formula & symmetry & functional & remark & top zone-centre optical mode [cm-1] & experimental value \\
\hline
rock-salt ZnO & Fm-3m & GGA-PBEsol & without LO-TO splitting & 238 & ZnO (P63mc): highest zone-centre phonon 551.7 cm⁻¹ (single crystal, 10 K, inelastic neutron scattering) \\